Computed values

compound, symmetry, system, method, remark, result, experimental value
InBi, P4/nmm, -, DFT (PBEsol), -, bulk modulus K 43 GPa, -
In2GaSb3, P3m1, -, DFT (PBE), -, mean atomic volume 35 Å³/atom, -
In2GaAlN4, P3m1, -, DFT (PBEsol), -, theoretical electronic band gap 0.5 eV, -
Zn3SSe2, Imm2, -, DFT (PBE), -, static relative permittivity 10, -
δ-WN, -, "under uniaxial strain of +3.6% in the [1-100] direction, other dimensions fixed", DFT (PBE), -, density of states within about 0.2 eV of the Fermi energy 0.557 states/eV per atom; average electron speed at the Fermi level 6.557 10⁵ m/s; uniaxial stress (tension positive) 20.17 GPa, -
Mg3SeTe2, P63mc, -, GLLB-SC, -, directionally averaged hole effective mass (harmonic mean) 0.718 m₀, -
CuPt-ordered GaAlAs2, R3m, uniaxial [0001] strain of +0.75%, DFT (PBEsol), -, mean atomic volume 23 Å³/atom, -
La2ScTl9, P-3m1, -, DFT (LDA), doubtful: it includes the strain energy of another functional's geometry, E_f -0.4 eV per atom, -
CoNb2O6, P42/mnm, -, DFT (PBEsol), -, net spin moment 0.3 Bohr magnetons per atom, -
BaSrHf2O6, P4/mmm, -, DFT (r2SCAN), -, theoretical smallest valence-to-conduction band gap at the same k-point 4.527 eV, -
NiAg3In8, C2, uniaxial [001] strain of +1%, DFT (PBEsol), -, theoretical electronic band gap 0.0 eV, -
Zr4CoIr3Sb4, P-43m, -, DFT (PBEsol), -, Poisson's ratio from the Hill-averaged bulk and shear moduli 0.294; longitudinal acoustic velocity (polycrystalline average) 5.072 km s⁻¹; transverse sound velocity v_t of the polycrystalline aggregate 2.740 km s⁻¹; θ_D from the mean sound velocity 334.6 K, -
Sb2Se3, -, "sheet, +4% biaxial strain in its plane", DFT (PBEsol), -, average electron effective mass 0.12 m₀, -
B2 YAu, Pm-3m, -, DFT (PBEsol), -, theoretical electronic band gap 0.0 eV, -
Mg4CuSe5, I4/mmm, -, DFT (PBE), -, density of states within about 0.2 eV of the Fermi energy 0.333 states/eV per atom, -
MgCd2S2Se, P3m1, -, DFT (PBEsol), -, mean atomic volume 25 Å³/atom, -
GaAl6P7, Cm, -, DFT (r2SCAN), -, length of lattice vector a 16.87 angstrom; lattice parameter b 3.874 angstrom; c-axis lattice parameter 9.482 angstrom; volumetric mass density 2.592 g/cm³; average nearest-neighbour interatomic distance 2.370 angstrom; angle between the a and c axes of the conventional cell 112.0 degrees, -
Fe4Pt3Pd, Cmmm, +1% biaxial strain in the (010) plane, PET-OMat-S (machine-learned potential), -, mean atomic volume 14 Å³/atom, -
Mo2SeTe3, P3m1, uniaxial [0001] strain of -0.8%, rev-vdW-DF2, -, mean atomic volume 24 Å³/atom, -
Zn2Hg2S3Se, Pmm2, uniaxial [100] strain of +0.8%, DFT (PBE), -, total energy per atom referenced to zero strain 0.269 meV/atom; uniaxial stress (tension positive) 0.466 GPa, -
AlGaSb2, P4/mmm, -, DFT (PBEsol), -, mean atomic volume 23 Å³/atom, -
Li2TaNbO6, R3, P = 6 GPa, DFT (PBEsol), without LO-TO splitting, maximum zone-center phonon frequency (no LO-TO splitting) 910 1/cm, -
2H-GaSb, -, P = 2 GPa, WC, -, theoretical electronic band gap 0.2 eV, "GaSb (P63mc): band gap = 0.84 eV (nanostructure, monochromated valence EELS onset)"
LiLaP2O7, I-4m2, -, MACE-MPA-0 (machine-learned potential), -, E_f -2.3 eV per atom, -